Simulation summary

Within HSE06, LaNi3Zn2 (space group P6/mmm, No. 191) is found to have a formation energy of -0.32 eV/atom.
MgYPt2 (space group Fm-3m, No. 225) was studied in LDA (remark: without LO-TO splitting), where its highest zone-center phonon frequency equals 250 cm-1.
Within PBEsol, ordered Mg0.5Hg0.5S (space group R-3m, No. 166) is found to have a lowest optical phonon at the zone centre (negative if imaginary) of 84.31 cm⁻¹, a mean electronic relative permittivity of 6.051 and a long-wavelength refractive index (mean over directions) of 2.460.
ordered Sr1.5Ca0.5Li (space group P4/mmm, No. 123) (using the Sr3CaZn2 cell parameters) was studied in HSE06, where its theoretical band gap equals 0.00 eV.
Within BLYP, CaZnOS (space group P63mc) is found to have a theoretical band gap of 3.07 eV. Experiment gives it a band gap of 3.7 eV (experimental value quoted from Sambrook et al. 2007).
Li3Ga (space group Fm-3m, No. 225) was studied in PET-OMat-S (machine-learned potential), where its lowest optical phonon at the zone centre (negative if imaginary) equals 198.8 cm⁻¹.
K2ThBr6 (space group P-31m) was studied in HSE06+D3(BJ), where its mean electron effective mass equals 1.55 m_e.
GaPV2O8 (space group C2/m) was studied in PBEsol, where its net magnetic moment equals 0.17 μB/atom.
Within PBEsol+DMFT, Ca2NiPtN (space group P4/mmm, No. 123) is found to have a largest lasting moment of a d shell in the paramagnet of 0.162 μB, a largest instantaneous moment of a d shell of 0.967 μB and a mass enhancement of the quasiparticles of 1.321.
Within PBEsol, Ti2TaN3 (space group I4/mmm, No. 139) is found to have a volume of 9.8 Å³/atom.
Within PET-OMAD-S (machine-learned potential), Cu2InGaSe4 (space group I-4) is found to have a formation energy of -0.43 eV/atom.
CuGa7 (space group Fm-3m, No. 225) was studied in HSE06, where its volume equals 17.2 Å³/atom.
Within mBEEF, Ca2Pt3Cu (space group R-3m, No. 166) is found to have a volume of 17.9 Å³/atom.
Within SCAN, WTi2Si6 (space group C222, No. 21) (using the WMo2Si6 cell parameters) is found to have a density of states within about 0.2 eV of the Fermi level of 0.276 states/eV per atom.
CsKH2S2 (space group Pm) (-2% biaxial strain in the (100) plane) was studied in PBEsol, where its volume equals 26.0 Å³/atom.
Within HSE06+D3, LaFBr2 (space group P6_3/mmc, No. 194) (ε_[11-20] = +0.75%, uniaxial) (remark: doubtful: the cell may not be fully relaxed) is found to have a theoretical band gap of 5.10 eV.
Pb3Se2Te (space group P-3m1, No. 164) was studied in PBEsol, where its lattice constant a equals 4.395 Å, its lattice constant c equals 10.76 Å, its density equals 8.373 g/cm³ and its mean distance to the nearest neighbour equals 3.083 Å.
NiCuAl2 (space group Fm-3m, No. 225) was studied in HSE12s, where its elastic constant C44 equals 114.6 GPa, its Poisson's ratio (Hill average) equals 0.295, its longitudinal speed of sound in a polycrystal equals 6.364 km/s, its transverse speed of sound in a polycrystal equals 3.434 km/s and its elastic Debye temperature equals 493.6 K.
Within r2SCAN, ordered Mg0.5Cd0.5O (space group Pmmn, No. 59) is found to have a transverse speed of sound in a polycrystal of 3.541 km/s and an elastic Debye temperature of 523.8 K.
HfTaPdSi2 (space group Cm, No. 8) was studied in optB88-vdW (remark: doubtful: it includes the strain energy of another functional's geometry), where its energy of mixing from Hf2PdSi2 and Ta2PdSi2 in the Immm structure equals -16.78 meV/atom.
SnMgTe2 (space group P3m1, No. 156) was studied in LDA, where its volume equals 32.3 Å³/atom.
CsKLi2ZrSe4 (space group P2, No. 3) (ε_[100] = -1%, uniaxial) was studied in DD-PBE0, where its theoretical smallest direct gap equals 4.183 eV.
Rh7Ga (space group Fm-3m, No. 225) (ε_[001] = +0.8%, uniaxial) was studied in PBEsol, where its density of states within about 0.2 eV of the Fermi level equals 1.031 states/eV per atom, its energy relative to the unstrained cell equals 0.742 meV/atom and its uniaxial stress, positive in tension equals 2.142 GPa.
NbPtCu4 (space group F-43m, No. 216) was studied in HSE06, where its Poisson's ratio (Hill average) equals 0.297, its longitudinal speed of sound in a polycrystal equals 5.200 km/s, its transverse speed of sound in a polycrystal equals 2.793 km/s and its elastic Debye temperature equals 395.1 K.
Within MS0, ordered In0.25Al0.5Ga0.25As0.5Sb0.5 (space group Pm, No. 6) is found to have a volume of 27.4 Å³/atom.
Within PBEsol, ordered MgS0.2Se0.8 (space group R3m, No. 160) is found to have a formation energy of -1.25 eV/atom.
Within HSE06, Si4C3Ge (space group Pmm2, No. 25) (-1% biaxial strain parallel to (001)) is found to have a theoretical band gap of 0.00 eV.
Within MACE-MPA-0 (machine-learned potential), D03 Fe3Ga is found to have a lowest optical phonon at the zone centre (negative if imaginary) of 194.8 cm⁻¹.
Li5PS (space group P4/mmm, No. 123) was studied in PET-MAD-S 1.6+D3(BJ) (machine-learned potential), where its lowest optical phonon at the zone centre (negative if imaginary) equals 169.7 cm⁻¹.
Within WC, hexagonal zirconium ruthenium phosphide (remark: doubtful: the average over energy may be far from the value at the Fermi level itself, and can even change the other way) is found to have a density of states within about 0.2 eV of the Fermi level of 0.649 states/eV per atom.
NiCuTe (space group F-43m) (at 15 GPa) was studied in r2SCAN, where its density of states within about 0.2 eV of the Fermi level equals 0.427 states/eV per atom and its mean Fermi velocity equals 7.124 10⁵ m/s.
Within PBEsol, CsSbTe2 (space group R3m, No. 160) is found to have an elastic constant C33 of 51.56 GPa, an elastic constant C44 of 17.66 GPa, a Poisson's ratio (Hill average) of 0.279, a longitudinal speed of sound in a polycrystal of 2.916 km/s, a transverse speed of sound in a polycrystal of 1.615 km/s and an elastic Debye temperature of 159.3 K.